Formula, Space group, System, Functional, Remark, Result, experimental value
ZrIrZnIn, "F-43m, No. 216", -, RPA@r²SCAN, -, formation energy -0.5 eV/atom, -
W, Pm-3n, -, PBEsol, -, volume 16 Å³/atom, volume = 16.42 Å³/atom (diffraction)
HfAuAl, "P63/mmc, No. 194", on the lattice of NbAuAl, r2SCAN, -, calculated band gap 0.0 eV, -
K4ZnSb2, "R-3m, No. 166", -, r2SCAN, doubtful, hole mass (harmonic mean over directions) 1.742 m_e, -
MgPd2Sn, Fm-3m, -, LAK, -, density of states within about 0.2 eV of the Fermi level 0.344 states/eV per atom; mean Fermi velocity 10.11 10⁵ m/s, -
TaCoGe, "P4/nmm, No. 129", -, MACE-MPA-0 (machine-learned potential), -, shear modulus (Hill average) 62.47 GPa; Young's modulus (Hill average) 169.4 GPa; elastic constant C11 245.3 GPa; elastic constant C12 140.1 GPa; elastic constant C13 166.9 GPa; elastic constant C33 388.2 GPa, -
YAg5As, "P4/mmm, No. 123", -, MACE-MPA-0 (machine-learned potential), -, bulk modulus 63 GPa, -
trirutile-type MgBi2O6, -, +1% uniaxial strain along [001], optB88-vdW, -, "energy relative to the unstrained cell 0.827 meV/atom; uniaxial stress, positive in tension 1.921 GPa", -
chalcopyrite ZnSnN2, "I-42d, No. 122", -, PBEsol on HSE06 bands + SOC, -, electron mobility at 300 K (mean over directions) 2399 cm²/(V s); electron mobility at 300 K (in the basal plane) 2397 cm²/(V s); electron mobility at 300 K (along c) 2403 cm²/(V s); hole mobility at 300 K (mean over directions) 65.23 cm²/(V s); hole mobility at 300 K (in the basal plane) 65.22 cm²/(V s); hole mobility at 300 K (along c) 65.23 cm²/(V s), "ZnSnN2 (amorphous): electron mobility = 1.22 cm²/(V s) (nanostructure, film, 8.1e+18 carriers per cm³, Hall mobility, n-type, annealed at 450 °C, X-ray amorphous, nanocrystalline, Hall effect), electron mobility = 2.96 cm²/(V s) (nanostructure, film, 6.5e+18 carriers per cm³, Hall mobility, n-type, annealed at 400 °C, X-ray amorphous, nanocrystalline, Hall effect); ZnSnN2 (phase not stated): electron mobility = 0.998 cm²/(V s) (film, nanostructure, 5.5e+17 carriers per cm³, nanocrystalline, annealed at 300 C in Ar)"
PdAuIn2, "P-3m1, No. 164", -, HSE06, -, volume 21 Å³/atom, -
GaAl2B2N5, "Cm, No. 8", +1.8% shear strain between [001] and [010], B3LYP, -, calculated band gap 5.0 eV, -
WRu3Al2, P4/mmm, -2% biaxial strain in the (100) plane, r²SCAN+SOC, -, "density of states within about 0.2 eV of the Fermi level 0.437 states/eV per atom; mean in-plane stress, positive in tension -7.760 GPa", -
LaWO4, Cmmm, on the lattice of ScWO4, HSE06, -, density of states within about 0.2 eV of the Fermi level 0.158 states/eV per atom, -
Si4C3Ge, "Pmm2, No. 25", at 6 GPa, SevenNet-0 (machine-learned potential), without LO-TO splitting, highest zone-center phonon 743 cm-1, -
Rb2HfCl2I4, C2/m, -0.5% uniaxial strain along [100], LAK, -, calculated band gap 2.8 eV, -
HfMoV4, "F-43m, No. 216", -, r2SCAN, -, density 8.788 g/cm³; mean distance to the nearest neighbour 2.658 Å; lattice constant a 7.123 Å; mean distance from the Mo site to its 16 nearest neighbours 2.987 Å, -
KLi2Sb, R-3m, -, AM05, -, formation energy -0.5 eV/atom, -
Ti2GaB3, "Imm2, No. 44", -, PET-OMat-S (machine-learned potential), doubtful: the cell and its end members may not have kept one structure, energy of mixing from TiB2 and TiGa2 in the P6/mmm structure 320.9 meV/atom, -
CdSn3O4, "Amm2, No. 38", "+2% biaxial strain in the (001) plane, other dimensions held", r²SCAN+rVV10, -, density of states within about 0.2 eV of the Fermi level 0.030 states/eV per atom, -
CsHSe, "Ama2, No. 40", -, LDA, -, electron effective mass 0.30 m_e, -
MoPd3, "P63/mmc, No. 194", -, PET-OMat-S (machine-learned potential), without LO-TO splitting, highest zone-center phonon 214 cm-1, -
InBr2, "C2/m, No. 12", -, HSE06+BSE, -, binding energy of the lowest direct exciton 0.587 eV; energy of the lowest bright exciton 2.629 eV; refractive index at 589 nm with excitons 2.471, -
CdP2, I4122, -, PBEsol, -, mean lattice thermal conductivity at 300 K 5.124 W/(m K); lattice thermal conductivity across the c axis at 300 K 4.148 W/(m K); lattice thermal conductivity along the c axis at 300 K 7.078 W/(m K); mean lattice thermal conductivity at 300 K with a single isotope of each element 5.205 W/(m K), "CdP2 (P43212): thermal conductivity = 15 W/(m K) (single crystal, 300 K)"
CuAl3, "C2/c, No. 15", -, HSE06, -, volume 15 Å³/atom, -